Computed values

spinel MgCr2S4 / r2SCAN / field gradient's asymmetry (S): 0.00 / quadrupole coupling size (S): 1.33 MHz / highest NQR line (S): 0.665 MHz
triclinic Bi1 Br8 In1 Sn2 in P-1 / r²SCAN+rVV10 / mean Bader basin volume (Bi): 22.3 Å³ / mean Bader basin volume (In): 31.7 Å³ / mean Bader basin volume (Sn): 25.5 Å³ / mean Bader basin volume (Br): 39.2 Å³
monoclinic Al2 Br1 Cl1 Se2 in Cm / r²SCAN+rVV10 / distance to the next valence band: 0.00 eV
tetragonal Ga1 Mo1 Ta1 in I4mm / r2SCAN / states at the Fermi level: 0.32 per eV per atom
rhombohedral As1 Hg1 Sb1 in R3m / r²SCAN+rVV10 / bulk modulus: 19 GPa
CaLaAu4 in I-4m2 / r2SCAN / states at the Fermi level: 0.41 per eV per atom
Mg2Mn3VS8 in C2/m / r2SCAN / magnetisation: 0.26 T
monoclinic Cu1 P1 S3 in C2/m / r2SCAN / calculated band gap: 0.83 eV; vs experiment: Cu1 P1 S3 (P42/mnm): band gap = 2.2 eV (298 K, UV-vis diffuse reflectance)